Simulation summary

Task: estimate the PBEsol+SOC result for Ca$_{2}$FeO$_{3}$Br (P4/nmm) (remark: not the ground state).
Answer: DOS within ~0.4 eV of E$_{F}$ 0.364 states/eV per atom, largest atomic spin magnetic moment 3.444 μB and maximum absolute m$_{orb}$ over all atomic sites 0.063 μB

Q: What does r²SCAN give for MgNi$_{2}$O$_{5}$ (Cmcm) (treated as non-magnetic)?
A: The DOS within ~0.4 eV of E$_{F}$ is 0.663 states/eV per atom and the total energy minus that of the run with ferromagnetic starting moments is 359.0 meV per Ni atom.

Task: estimate the optB88-vdW result for tetragonal yttrium disilicide.
Answer: volume per atom 19 A^3/atom
In the lab, YSi2 (P6/mmm) shows a volume of 17.71 Å³/atom (diffraction).

Task: estimate the HSE06 result for Na$_{2}$AgP (Cmcm).
Answer: calculated min. direct gap 1.315 eV

Q: What does HSE06 give for ordered BaCd$_{2}$Si$_{1.5}$Ge$_{0.5}$O$_{7}$ (Pm)?
A: The calculated min. direct gap is 4.215 eV.

Task: estimate the LDA result for Ta$_{4}$TiCrFe$_{2}$ (P4/mmm) (remark: doubtful: it includes the strain energy of another functional's geometry).
Answer: formation energy per atom -0.2 eV per atom

Task: estimate the PBEsol result for Sr4PBiO (I4mm).
Answer: formation energy per atom -1.6 eV per atom

Task: estimate the r2SCAN+SOC result for HfPd$_{8}$ (I4/mmm) (+3% [001] uniaxial strain).
Answer: DOS within ~0.2 eV of E$_{F}$ 0.902 states/eV per atom, strain energy 4.031 meV atom⁻¹ and tension-positive uniaxial stress 2.699 GPa

Task: estimate the MACE-MPA-0 (machine-learned potential) result for Nb$_{5}$Ir$_{4}$Pd (P4/mmm).
Answer: modulus of rigidity (Hill average) 98.91 GPa, Hill Young's modulus E$_{H}$ 260.8 GPa, C$_{11}$ 401.7 GPa, C$_{12}$ 149.4 GPa, C$_{13}$ 162.1 GPa and C$_{33}$ 400.0 GPa

Task: estimate the Stillinger-Weber (force field) result for ordered Cd$_{0.25}$Hg$_{0.5}$Zn$_{0.25}$Te (I-4) (ε$_{biax}$ = -0.8% in the (001) plane).
Answer: volume per atom 32 A^3/atom

Q: What does DD-RSH-CAM give for BaSrIn4O8 (Pm) (at 4 GPa)?
A: The calculated min. direct gap is 5.072 eV.

Q: What does r²SCAN give for Rh$_{2}$AgGe (P4/mmm) (P4/mmm chemical order, 33% hetero-pairs)?
A: The crystallographic density D$_{x}$ is 10.92 g/cm³ and the mean nearest-neighbour (NN) spacing is 2.607 Å.

Task: estimate the PBEsol result for ordered In$_{0.25}$Al$_{0.75}$P$_{0.25}$Sb$_{0.75}$ (R3m) (remark: doubtful: the gap is so narrow that the bands may be inverted).
Answer: m$_{h}$* (harmonic average over directions) 0.138 m_0

Q: What does LDA give for ordered In$_{0.75}$Al$_{0.25}$P$_{0.5}$As$_{0.5}$ (Cmm2) (remark: doubtful: it includes the strain energy of another functional's geometry)?
A: The formation energy per atom is -0.3 eV per atom.

Task: estimate the SevenNet-l3i5 (machine-learned potential) result for ordered Zr$_{6}$Al$_{0.5}$Ga$_{0.5}$O (R-3) (ε$_{biax}$ = +1% in the (0001) plane).
Answer: volume per atom 20 A^3/atom

Task: estimate the PBEsol result for scandium tantalate (P2$_{1}$2$_{1}$2).
Answer: volume per atom 12 A^3/atom

Q: What does HSE06 give for La$_{4}$AlSbSe$_{2}$ (P2/m)?
A: The formation energy per atom is -1.5 eV per atom.

Task: estimate the LDA result for AuAgSn4 (P4/mmm).
Answer: DOS within ~0.4 eV of E$_{F}$ 0.504 states/eV per atom

Q: What does PBEsol give for NdAlH$_{6}$ (R-3m) (remark: not the ground state)?
A: The formation energy per atom is -0.3 eV per atom.

Q: What does PBEsol give for Ti$_{6}$Ga$_{2}$S (Fm-3m) (remark: without LO-TO splitting)?
A: The maximum zone-center phonon frequency (no LO-TO splitting) is 507 cm⁻¹.

Q: What does HSEsol give for K2PbBr6 (I4/m)?
A: The calculated electronic band gap is 1.7 eV.

Task: estimate the PBEsol result for Ta$_{2}$Cd (Fmmm).
Answer: volume per atom 18 A^3/atom

Q: What does mBEEF give for CsCl-type rhodium aluminide (ε$_{biax}$ = -0.75% in the (001) plane)?
A: The volume per atom is 13 A^3/atom.

Task: estimate the SevenNet-0 (machine-learned potential) result for NbNiMo$_{4}$ (Cmmm).
Answer: formation energy per atom -0.1 eV per atom